DFT results

With r2SCAN, we obtain for Rb2ZnSnTe4 [#121] (-1.5% [001] uniaxial strain, lateral dimensions fixed) an electron band mass of 0.34 m0.
With r2SCAN, we obtain for a sheet of Al2SeS (on the lattice of Ga2SeS) an electron band mass of 0.52 m0.
Calculations on CsAsO2 [#152] with rMS-RPBEl yield an electron band mass of 2.08 m0.
Calculations on α-BiFeO3 ((11-20) in-plane biaxial strain of +2%, no out-of-plane cell relaxation) with HISS yield an electron band mass of 1.87 m0.
Calculations on SrCaCu2F8 [#97] with PBEsol yield an electron band mass of 2.62 m0.
Calculations on C6H8B2O4 [#2] ((010)-plane biaxial strain: -1.2%) with r2SCAN+D4 yield an electron band mass of 1.85 m0.
Calculations on MgSnSeTe [#186] (lattice fixed to that of CdSnSeTe) with HSE06 yield an electron band mass of 0.36 m0.
Calculations on rhombohedral Bi2Te3 (+1.6% [0001] uniaxial strain) with HSE06+D3 yield an electron band mass of 0.12 m0. Experiment gives unstrained Bi2Te3 (tetradymite, R-3m) an electron mass of 0.58 m_e (density-of-states).
Calculations on C5Cl3MnO5Sn [P21/c] with rVV10 yield an electron band mass of 1.79 m0.
With PBEsol+D3(BJ), we obtain for NaAlSiS4 [I-4] (remark: doubtful) an electron band mass of 0.49 m0.
With PBEsol, we obtain for RbZn2Br5 [C2] (on the lattice of RbZn2I5) an electron band mass of 0.42 m0.
Calculations on LiZrIrSn [#216] with r2SCAN yield an electron band mass of 0.54 m0.
With r2SCAN+D3(BJ), we obtain for WS2 [#187] (at 1.5 GPa) an electron band mass of 0.59 m0.
Calculations on Cs2NaInCl6 [Fm-3m] with PBEsol yield an electron band mass of 0.42 m0.
Calculations on cubic Hf3N4 [#220] with HSE06 yield an electron band mass of 0.37 m0.
With BLYP, we obtain for LiAuAl2Se4 [#121] an electron band mass of 0.19 m0.
With r2SCAN, we obtain for LiTaF6 [#132] an electron band mass of 3.59 m0.
With HSE06, we obtain for AuAlO2 [#33] (lattice fixed to that of AgAlO2) an electron band mass of 0.66 m0.
With r2SCAN, we obtain for Al7As3Sb4 [#146] an electron band mass of 0.34 m0.
With LDA, we obtain for CO2 [Pa-3] (at 2 GPa) an electron band mass of 1.83 m0.
Calculations on GaOBr [#59] with rVV10 yield an electron band mass of 0.23 m0.
Calculations on Bi2O2Se [#139] with LDA yield an electron band mass of 0.15 m0. In the lab, Bi2O2Se (I4/mmm) shows an electron mass of 0.14 m_e (body-centred tetragonal, single crystal, in the basal plane, 10 K, ARPES).
With MS-B86bl, we obtain for CaSc2Te4 [#97] an electron band mass of 1.06 m0.
With HSE06, we obtain for Sc2S2Te [#71] ((001)-plane biaxial strain: -1.5%) an electron band mass of 0.62 m0.
Calculations on CH4N2Se [P21212] (at 3 GPa) with LDA yield an electron band mass of 1.15 m0.
Calculations on C8H10 [#14] (at 3 GPa) with rVV10 yield an electron band mass of 1.78 m0.
Calculations on La2PbZrO6 [#146] with r2SCAN yield an electron band mass of 2.30 m0.
With PBEsol, we obtain for LuInPbCl6 [#149] (remark: doubtful) an electron band mass of 0.92 m0.
Calculations on K2MgBr2Cl2 [#139] with HSE06 yield an electron band mass of 0.37 m0.
Calculations on AgYF4 [#123] with LDA yield an electron band mass of 0.53 m0.
Calculations on Mg3ZnSTe3 [R3m] with HSE06 yield an electron band mass of 0.21 m0.
With TASK, we obtain for C6H2B2Cl2O4 [P-1] (at 4 GPa) (remark: doubtful) an electron band mass of 1.62 m0.